We ran PET-OMAD-S (machine-learned potential) on AuIn2Cu2Sb (R-3m) and found that its average volume per atom is 19.6 Å3/atom. We ran vdW-DF-C09 on 15R-SiC (R3m) and found that its average volume per atom is 10.6 Å3/atom. In experiments on SiC (P3m1), the volume is 10.34 Å³/atom (diffraction). When Na2GeCl4 (Cmmm) is calculated with TM, the average volume per atom is 24.4 Å3/atom. We ran DFT (PBEsol) on Sr3CuAg2As3 (R32) (-1% biaxial strain in the (10-10) plane) and found that its average volume per atom is 23.3 Å3/atom.